## ordered Ga₀.₇₅Al₀.₂₅P₀.₂₅Sb₀.₇₅ (Pmm2, #25)
PET-OMAD-S (machine-learned potential) results
bulk elastic modulus: 55 GPa

## rhombohedral BaBiO₃
MACE-MPA-0 (machine-learned potential) results
V/N: 17 A^3/atom
measured: volume = 16.52 Å³/atom (diffraction)